[PET-OMAD-S (machine-learned potential)] wurtzite MgO [P63mc], on the lattice of ZnO: polycrystalline shear modulus in the Voigt-Reuss-Hill approximation = 49.32 GPa, Young's modulus E in the Hill approximation = 130.5 GPa, single-crystal elastic constant C11 = 199.8 GPa, single-crystal elastic constant C12 = 103.2 GPa, single-crystal elastic constant C13 = 77.66 GPa, single-crystal elastic constant C33 = 189.8 GPa; vs lab value: unstrained MgO (Fm-3m): shear modulus 131 GPa, Young's modulus 310 GPa (ceramic, typical value)
[PET-OMat-S (machine-learned potential)] gallium phosphide GaP, constrained to the InP lattice: polycrystalline shear modulus in the Voigt-Reuss-Hill approximation = 33.09 GPa, Young's modulus E in the Hill approximation = 61.58 GPa, single-crystal elastic constant C11 = 58.56 GPa, single-crystal elastic constant C12 = -2.24 GPa, single-crystal elastic constant C44 = 35.01 GPa, ν (Hill average) = -0.069; vs lab value: unstrained GaP (zincblende, F-43m): shear modulus 58 GPa (isotropic polycrystal average), Young's modulus 142.9 GPa (isotropic polycrystal average), Poisson's ratio 0.307
[PET-MAD-S 1.6 (machine-learned potential)] Sn4S7Se [R3m]: polycrystalline shear modulus in the Voigt-Reuss-Hill approximation = 27.74 GPa, Young's modulus E in the Hill approximation = 69.22 GPa, single-crystal elastic constant C11 = 86.45 GPa, single-crystal elastic constant C12 = 26.60 GPa, single-crystal elastic constant C13 = 22.20 GPa, single-crystal elastic constant C33 = 96.67 GPa
[r2SCAN meta-GGA] layered LiCoO2: polycrystalline shear modulus in the Voigt-Reuss-Hill approximation = 102.3 GPa, Young's modulus E in the Hill approximation = 254.2 GPa, single-crystal elastic constant C11 = 400.3 GPa, single-crystal elastic constant C12 = 109.0 GPa, single-crystal elastic constant C13 = 67.98 GPa; vs lab value: shear modulus 80 GPa (pulse-echo ultrasound), Young's modulus 198 GPa (pulse-echo ultrasound)
[MACE-MPA-0 (machine-learned potential)] scandium gold iron oxide ScAu2FeO4 [P-3m1] (remark: not the ground state): polycrystalline shear modulus in the Voigt-Reuss-Hill approximation = 41.49 GPa, Young's modulus E in the Hill approximation = 112.5 GPa, single-crystal elastic constant C11 = 174.7 GPa, single-crystal elastic constant C12 = 77.26 GPa, single-crystal elastic constant C13 = 96.47 GPa, single-crystal elastic constant C33 = 344.9 GPa
[r2SCAN meta-GGA] hexagonal WSi2: polycrystalline shear modulus in the Voigt-Reuss-Hill approximation = 165.4 GPa, Young's modulus E in the Hill approximation = 402.8 GPa, single-crystal elastic constant C11 = 465.5 GPa, single-crystal elastic constant C12 = 82.20 GPa, single-crystal elastic constant C13 = 150.0 GPa, single-crystal elastic constant C33 = 446.9 GPa; vs lab value: WSi2 (I4/mmm): shear modulus 204 GPa, Young's modulus 468 GPa
[DFT (PBEsol)] cadmium mercury selenide CdHg2Se3 [Imm2] (remark: doubtful): polycrystalline shear modulus in the Voigt-Reuss-Hill approximation = 13.74 GPa, Young's modulus E in the Hill approximation = 37.86 GPa, ν (Hill average) = 0.378, longitudinal acoustic velocity (polycrystalline average) = 3.114 km s⁻¹, polycrystalline shear wave velocity = 1.379 km s⁻¹, Debye temperature from elastic constants = 151.3 K
[SevenNet-l3i5 (machine-learned potential)] TiVSiGe [Pmm2] (remark: doubtful: it relaxed to a cell whose proportions differ from the given one's by over 8%): polycrystalline shear modulus in the Voigt-Reuss-Hill approximation = 49.59 GPa, Young's modulus E in the Hill approximation = 134.2 GPa
[SevenNet-0 (machine-learned potential)] Co6Cd2CN [P4/mmm]: polycrystalline shear modulus in the Voigt-Reuss-Hill approximation = 66.54 GPa, Young's modulus E in the Hill approximation = 176.5 GPa, single-crystal elastic constant C11 = 299.8 GPa, single-crystal elastic constant C12 = 115.3 GPa, single-crystal elastic constant C13 = 110.0 GPa, single-crystal elastic constant C33 = 260.6 GPa
[r²SCAN+SOC] rock-salt InN [Fm-3m], on the lattice of ScN: polycrystalline shear modulus in the Voigt-Reuss-Hill approximation = 146.3 GPa, Young's modulus E in the Hill approximation = 375.7 GPa, single-crystal elastic constant C11 = 482.5 GPa, single-crystal elastic constant C12 = 193.4 GPa, single-crystal elastic constant C44 = 147.5 GPa
[DFT (PBE)] gallium antimonide GaSb, constrained to the InSb lattice: polycrystalline shear modulus in the Voigt-Reuss-Hill approximation = 20.39 GPa, Young's modulus E in the Hill approximation = 42.21 GPa, single-crystal elastic constant C11 = 38.01 GPa, single-crystal elastic constant C12 = 3.69 GPa, single-crystal elastic constant C44 = 22.88 GPa, ν (Hill average) = 0.035; vs lab value: unstrained GaSb (cubic, F-43m): Young's modulus 76 GPa (298 K); unstrained GaSb (phase not stated): shear modulus 34.2 GPa (isotropic average); unstrained GaSb (sphalerite, F-43m): Poisson's ratio 0.3
[MACE-MPA-0 (machine-learned potential)] potassium magnesium yttrium nitride KMgYN2 [P-4m2]: polycrystalline shear modulus in the Voigt-Reuss-Hill approximation = 20.69 GPa, Young's modulus E in the Hill approximation = 53.53 GPa, single-crystal elastic constant C11 = 94.84 GPa, single-crystal elastic constant C12 = 61.93 GPa, single-crystal elastic constant C13 = 11.54 GPa, single-crystal elastic constant C33 = 60.78 GPa
[PET-OMat-S (machine-learned potential)] B1 GaAs: polycrystalline shear modulus in the Voigt-Reuss-Hill approximation = 18.96 GPa, Young's modulus E in the Hill approximation = 51.45 GPa, ΔE relative to the ZB phase = 326.8 meV/atom; vs lab value: GaAs (F-43m): shear modulus 46.6 GPa, Young's modulus 116 GPa
[PET-OMAD-S (machine-learned potential)] ZrSiGeC [R3m]: polycrystalline shear modulus in the Voigt-Reuss-Hill approximation = 20.34 GPa, Young's modulus E in the Hill approximation = 57.49 GPa, single-crystal elastic constant C11 = 153.2 GPa, single-crystal elastic constant C12 = 96.62 GPa, single-crystal elastic constant C13 = 82.01 GPa, single-crystal elastic constant C33 = 162.4 GPa
[DFT (PBE)] cadmium zinc telluride Cd2ZnTe3 [P3m1]: polycrystalline shear modulus in the Voigt-Reuss-Hill approximation = 15.25 GPa, Young's modulus E in the Hill approximation = 40.26 GPa, single-crystal elastic constant C11 = 59.65 GPa, single-crystal elastic constant C12 = 26.25 GPa, single-crystal elastic constant C13 = 23.84 GPa
[r2SCAN meta-GGA] ordered Si0.875Ge0.125 [P-43m]: polycrystalline shear modulus in the Voigt-Reuss-Hill approximation = 67.90 GPa, Young's modulus E in the Hill approximation = 164.3 GPa, single-crystal elastic constant C11 = 163.7 GPa, single-crystal elastic constant C12 = 59.62 GPa, single-crystal elastic constant C44 = 81.13 GPa
[PET-OMAD-S (machine-learned potential)] GaAl5N5P [P3m1]: polycrystalline shear modulus in the Voigt-Reuss-Hill approximation = 84.78 GPa, Young's modulus E in the Hill approximation = 216.6 GPa, single-crystal elastic constant C11 = 274.3 GPa, single-crystal elastic constant C12 = 111.7 GPa, single-crystal elastic constant C13 = 98.34 GPa, single-crystal elastic constant C33 = 295.5 GPa
[PET-OMAD-S (machine-learned potential)] tungsten selenide WSe3 [P21/c]: polycrystalline shear modulus in the Voigt-Reuss-Hill approximation = 25.04 GPa, Young's modulus E in the Hill approximation = 65.59 GPa, ν (Hill average) = 0.309, longitudinal acoustic velocity (polycrystalline average) = 3.388 km s⁻¹, polycrystalline shear wave velocity = 1.779 km s⁻¹, Debye temperature from elastic constants = 211.2 K
[DFT-LDA] H2CdO2 [P-3m1]: polycrystalline shear modulus in the Voigt-Reuss-Hill approximation = 27.30 GPa, Young's modulus E in the Hill approximation = 71.86 GPa, single-crystal elastic constant C11 = 130.8 GPa, single-crystal elastic constant C12 = 67.81 GPa, single-crystal elastic constant C13 = 36.34 GPa
[PET-OMat-S (machine-learned potential)] PbSiGe2 [P-4m2]: polycrystalline shear modulus in the Voigt-Reuss-Hill approximation = 24.75 GPa, Young's modulus E in the Hill approximation = 63.43 GPa, ν (Hill average) = 0.282, longitudinal acoustic velocity (polycrystalline average) = 3.740 km s⁻¹, polycrystalline shear wave velocity = 2.062 km s⁻¹, Debye temperature from elastic constants = 227.7 K
[PET-OMat-S (machine-learned potential)] Pd5CoSi2Ge [Amm2]: polycrystalline shear modulus in the Voigt-Reuss-Hill approximation = 45.74 GPa, Young's modulus E in the Hill approximation = 125.2 GPa
[PET-OMat-S (machine-learned potential)] NiCu2Li [P4/mmm]: polycrystalline shear modulus in the Voigt-Reuss-Hill approximation = 43.40 GPa, Young's modulus E in the Hill approximation = 115.0 GPa, single-crystal elastic constant C11 = 141.9 GPa, single-crystal elastic constant C12 = 76.56 GPa, single-crystal elastic constant C13 = 104.1 GPa, single-crystal elastic constant C33 = 133.6 GPa
[PET-MAD-S 1.6 (machine-learned potential)] ordered Na0.5Li0.5GaTe2 [P-421m] (remark: doubtful: it relaxed to a cell whose proportions differ from the given one's by over 8%): polycrystalline shear modulus in the Voigt-Reuss-Hill approximation = 6.71 GPa, Young's modulus E in the Hill approximation = 18.54 GPa, maximum phonon frequency at Γ (simulation cell) = 313.0 cm⁻¹, ΔE relative to the I-4 configuration = 108.3 meV/atom, ν (Hill average) = 0.382, longitudinal acoustic velocity (polycrystalline average) = 2.840 km s⁻¹
[PET-MAD-S 1.6 (machine-learned potential)] Sn4C3Ge [Amm2]: polycrystalline shear modulus in the Voigt-Reuss-Hill approximation = 45.64 GPa, Young's modulus E in the Hill approximation = 117.9 GPa
[SevenNet-0 (machine-learned potential)] barium hafnium tin oxide Ba4HfSnO8 [C2/m]: polycrystalline shear modulus in the Voigt-Reuss-Hill approximation = 49.24 GPa, Young's modulus E in the Hill approximation = 126.4 GPa, ν (Hill average) = 0.284, longitudinal acoustic velocity (polycrystalline average) = 4.912 km s⁻¹, polycrystalline shear wave velocity = 2.699 km s⁻¹, Debye temperature from elastic constants = 347.7 K
[PET-OMAD-S (machine-learned potential)] ordered In0.2Ga0.8N [R3m]: polycrystalline shear modulus in the Voigt-Reuss-Hill approximation = 84.66 GPa, Young's modulus E in the Hill approximation = 216.9 GPa, single-crystal elastic constant C11 = 295.6 GPa, single-crystal elastic constant C12 = 104.6 GPa, single-crystal elastic constant C13 = 85.46 GPa, single-crystal elastic constant C33 = 347.2 GPa
[PET-OMat-S (machine-learned potential)] iron cobalt nickel boride Fe2CoNiB4 [Pm]: polycrystalline shear modulus in the Voigt-Reuss-Hill approximation = 136.6 GPa, Young's modulus E in the Hill approximation = 350.5 GPa
[DFT (PBEsol)] yttrium boride YB6 [Pm-3m] (remark: doubtful): polycrystalline shear modulus in the Voigt-Reuss-Hill approximation = 80.44 GPa, single-crystal elastic constant C44 = 34.50 GPa, ν (Hill average) = 0.303, longitudinal acoustic velocity (polycrystalline average) = 8.690 km s⁻¹, polycrystalline shear wave velocity = 4.618 km s⁻¹, Debye temperature from elastic constants = 721.1 K; vs lab value: Debye temperature 706 K (CaB6-type cubic, single crystal, calorimetric, low-temperature specific heat)
[DFT (PBEsol)] Pb2ZrSnO6 [P4/mmm]: polycrystalline shear modulus in the Voigt-Reuss-Hill approximation = 83.11 GPa, Young's modulus E in the Hill approximation = 213.9 GPa, single-crystal elastic constant C11 = 277.6 GPa, single-crystal elastic constant C12 = 134.2 GPa, single-crystal elastic constant C13 = 95.39 GPa
[MACE-MPA-0 (machine-learned potential)] Hf3Zr2CN4 [Immm]: polycrystalline shear modulus in the Voigt-Reuss-Hill approximation = 157.9 GPa, Young's modulus E in the Hill approximation = 398.2 GPa, ν (Hill average) = 0.261, longitudinal acoustic velocity (polycrystalline average) = 6.698 km s⁻¹, polycrystalline shear wave velocity = 3.808 km s⁻¹, Debye temperature from elastic constants = 550.7 K
[DFT (PBEsol)] antiperovskite Sr3SnO: polycrystalline shear modulus in the Voigt-Reuss-Hill approximation = 39.24 GPa, Young's modulus E in the Hill approximation = 92.82 GPa, single-crystal elastic constant C11 = 97.64 GPa, single-crystal elastic constant C12 = 24.31 GPa, single-crystal elastic constant C44 = 41.06 GPa
[DFT (PBE)] Cd3Be3SSe5 [P3m1]: polycrystalline shear modulus in the Voigt-Reuss-Hill approximation = 22.82 GPa, Young's modulus E in the Hill approximation = 60.19 GPa, single-crystal elastic constant C11 = 79.29 GPa, single-crystal elastic constant C12 = 37.04 GPa, single-crystal elastic constant C13 = 35.52 GPa